Simulation summary

compound  space group  system  measured  functional  result
rubidium gallium telluride (RbGaTe$_2$)  I4/mcm  antimony-for-tellurium substitution  -  the study of a defect (r2SCAN, against HSE06's band edges)  defect's formation energy in mid-gap, under the growth that favours it 1.16 eV
HfBe intermetallic  Pm-3m  (111) face  -  r2SCAN+rVV10  surface energy 2.77 J/m2
ThNI  P4/nmm  -  -  r2SCAN+D4  formation energy -2.07 eV/atom
BaTh3Au2Ge4  R-3m  (10-17) surface  -  r2SCAN  surface energy 1.04 J/m2
VTi$_2$Si$_5$Sb  Pmmn  -  -  r2SCAN  magnetic moment 0.00 μB/atom
rhodium telluride (Rh$_3$Te$_8$)  P2/m  (001) face  -  RPBE  adsorption energy of H by RPBE 0.36 eV; adsorption energy of CO by RPBE -0.01 eV; adsorption energy of H less that of CO by RPBE 0.38 eV
Na-doped CuGaSe$_2$ (10^18 cm⁻³) grown at 575 °C with an anion share of 0.9 and a Cu share of 1  -  -  -  VASP (PBEsol)  log10 of the holes per cm³ 20.61; acceptor level 0.0408 eV; log10 of the compensating charge per cm³ 16.34; supersaturation -0.103 eV
LaZrOs4  P-3m1  -  -  PBE  magnetic moment 0.00 μB/atom
La$_2$GeI$_2$  R-3m  -  -  HSE06  theoretical band gap 0.71 eV
NiGeSb  P21/c  -  -  r2SCAN  magnetic moment 0.00 μB/atom
thorium gold antimonide (Th$_2$AuSb$_3$)  P-4m2  -  -  PBE  volume 28.5 Å³/atom
L21 GaVCo$_2$  -  -  formation enthalpy = -113.6 kJ/mol (powder, 298 K, high-temperature direct synthesis calorimetry)  PBEsol  formation energy -0.34 eV/atom
barium strontium magnesium silicide (BaSrMgSi$_2$)  Amm2  -  -  r2SCAN  formation energy -0.47 eV/atom
InAs with 47% GaAs, doped with 10^17.98 cm⁻³ Zn, grown at 720 °C with anion share 0.57  -  -  -  HSE (33% exact exchange) with PBEsol spin-orbit shift  acceptor level 0.0198 eV
RhTeI  C2/m  -  -  r2SCAN+rVV10  volume 27.9 Å³/atom
TiOCl$_2$  C2/m  -  TiOCl2 (cubic): density = 2.44 g/cm³ (X-ray diffraction)  r2SCAN+rVV10  density 2.93 g/cm³; cohesive energy 5.05 eV/atom
lithium beryllium nitride (LiBeN)  P4/nmm  -  -  r2SCAN  bulk modulus 133 GPa
Ba$_2$PtAg intermetallic  Pmn2$_1$  -  -  r2SCAN  magnetic moment 0.00 μB/atom
sulvanite-type NbCu$_3$Te$_4$  -  interstitial hydrogen atom  -  the study of a defect (r2SCAN+rVV10, against HSE06's band edges)  defect's formation energy in mid-gap, under the growth that favours it 1.80 eV; formation energy of interstitial H⁺ at the valence-band top 1.21 eV
potassium sodium oxide (KNaO)  Cm  -  -  r2SCAN  formation energy -1.21 eV/atom
LuPtIn intermetallic  P-62m  (11-21) face  -  PET-MAD  adsorption energy of whole CH4 by a learned potential, which relaxed the structures -0.59 eV; energy of CH4's fragments side by side by a learned potential, which relaxed the structures -0.13 eV
BaAu$_5$ intermetallic  P6/mmm  (10-10) face  -  r2SCAN  surface energy 0.76 J/m2
HgZr2TiS6  P-3m1  -  -  r2SCAN  theoretical band gap 0.00 eV
potassium zinc hydride (K$_2$ZnH$_4$)  P2$_1$/m  -  -  r2SCAN+rVV10  theoretical band gap 4.40 eV
ferroelectric TaLiO$_3$  R3c  -  -  r2SCAN+rVV10  magnetic moment 0.00 μB/atom
Al$_3$BO$_6$  P2$_1$  -  -  r2SCAN  volume 8.2 Å³/atom
TlBaGeH (11-20)  P3m1  -  -  r2SCAN+rVV10  surface energy 0.81 J/m2
Be$_{71}$Cd intermetallic  P-62m  -  -  r2SCAN  density 2.13 g/cm³; cohesive energy 3.72 eV/atom; states at Fermi level 0.061 per eV per atom
orthorhombic HfSrO$_3$  Pnma  -  density = 7.6 g/cm³ (orthorhombic perovskite)  r2SCAN+rVV10  density 7.71 g/cm³; energy above competing phases -51 meV/atom; cohesive energy 7.15 eV/atom
FeCo$_2$Ni intermetallic  Fm-3m  -  -  r2SCAN  volume 11.1 Å³/atom
lutetium iridium boride (LuIrB$_4$)  Cmmm  -  -  r2SCAN  magnetic moment 0.00 μB/atom
KB4CN3  Cmcm  -  -  r2SCAN  mean surface energy of the equilibrium shape 0.87 J/m²; share of the equilibrium shape on its main form of face 70 %; flatness of the equilibrium shape 4.7; elongation of the equilibrium shape 1.02; sphericity of the equilibrium shape 0.63; formation energy of a 5 nm particle -0.872 eV per atom